Simulation summary

With r2SCAN+rVV10, we obtain for WOCl4 (I4) (+1% biaxial strain in the (001) plane) a lattice parameter a of 8.513 Å, a c of 3.893 Å, a mass density of 4.022 g/cm^3, a mean nearest-neighbour (NN) spacing of 2.106 Å, a minimum distance from Cl to its nearest neighbors of 2.293 Å and a largest Cl–ligand distance in the first coordination shell of 2.293 Å. When unstrained WOCl4 (tetragonal, I4) is measured, a = 8.463, c = 3.989 Å (X-ray powder diffraction) and the density is 3.95 g/cm³.

With r2SCAN meta-GGA, we obtain for MgN₂Zr (R-3m) (P = 5 GPa) a lowest zone-centre optic mode frequency (negative when imaginary) of 178.2 cm⁻¹, a mean phonon thermal conductivity κ_ph at a temperature of 300 K of 20.84 W/m·K, a phonon thermal conductivity perpendicular to the c-axis at 300 K of 23.70 W/m·K, a phonon thermal conductivity along the c-axis at 300 K of 15.10 W/m·K and a direction-averaged lattice contribution to the thermal conductivity at 300 K with every element isotopically pure of 21.78 W/m·K.

With HSE06 hybrid DFT, we obtain for Br₅ITl₂Zr (I4mm) (keeping the Cs₂ZrBr₅I lattice) a calculated lowest direct band-gap energy E_dir of 3.176 eV.

With HSE06 hybrid DFT, we obtain for ordered MgSe₀.₅Te₀.₅ (P3m1) (P = 3 GPa) a cell volume per atom of 28.0 A^3/atom.

With r2SCAN meta-GGA, we obtain for FeGaMnPt (F-43m) (keeping the MnFeNiGa lattice) a magnetic moment per atom of 1.06 μ_B/atom.

With DFT (PBEsol), we obtain for AuSrZn₃ (I4mm) a lowest zone-centre optic mode frequency (negative when imaginary) of 64.40 cm⁻¹.

Calculations on Al₄CuRh (P4/mcc) with rev-vdW-DF2 yield a calculated bandgap of 0.00 eV.

Calculations on AcCuSO6 (P312) with SevenNet-l3i5+D3(BJ) (machine-learned potential) (remark: without LO-TO splitting) yield a highest optical phonon frequency at Γ of 700 cm⁻¹.

Calculations on HfO₆Sn₂ (P-31m) (+2.4% axial strain in the [0001] direction) with LC-ωPBE yield a calculated bandgap of 10.74 eV.

With DFT (PBEsol), we obtain for Cu2ZnSiS4 (Pmn21) (+0.75% uniaxial strain along [001]) a static ε_r of 9.7.

Calculations on Sn5Se4Te (Immm) with rev-vdW-DF2 yield a cell volume per atom of 29.5 A^3/atom.

Calculations on CoF₆Sr (R-3m) (+2.25% uniaxial deformation along [1-100], cell otherwise fixed) with HSE06 hybrid DFT (remark: doubtful: a missing or small moment may come from starting with too little spin, or none) yield a largest atomic spin magnetic moment of 1.128 μ_B.

Calculations on S₂Se₄Sn₃ (Cm) with r2SCAN+D3(BJ) yield an E_form of -0.49 eV atom⁻¹.

With r2SCAN meta-GGA, we obtain for BiKS₂ (R3m) (P = 3 GPa) a cell volume per atom of 25.8 A^3/atom. Experiment gives BiKS2 (R-3m) at ambient pressure a volume of 27.18 Å³/atom (293 K, diffraction).

With HSE06 hybrid DFT, we obtain for Ag₂BaSrZn₂ (P-3m1) an E_form of -0.23 eV atom⁻¹.

Calculations on α-O with PBEsol+D3(BJ) yield a lowest zone-centre optic mode frequency (negative when imaginary) of 77.28 cm⁻¹.